Calculated properties

Experimentally, BaSi (Cmcm) has a formation enthalpy of -100.2 kJ/mol, or -0.5193 eV/atom (powder, Knudsen effusion vapour pressures). Calculations on BaSi (Cmcm) with r2SCAN+rVV10 yield a formation enthalpy of -0.56 eV/atom.
Calculations on the yttrium hafnium niobium oxide YHf2NbO8 (No. 5) with r2SCAN meta-GGA yield a density of 7.88 g/cc, an energy relative to competing phases of 52 meV per atom and a cohesive energy of 7.41 eV/atom.
Calculations on NaHoO2 (R-3m) with DFT (PBEsol) yield a density of 6.77 g/cc.
Measurements on Ba2ScTaO6 (Fm-3m) find a band gap of 4.66 eV (powder, diffuse reflectance). With DFT (PBE), we obtain for double perovskite Ba2ScTaO6 (No. 225) a theoretical direct gap E_g^dir of 3.11 eV.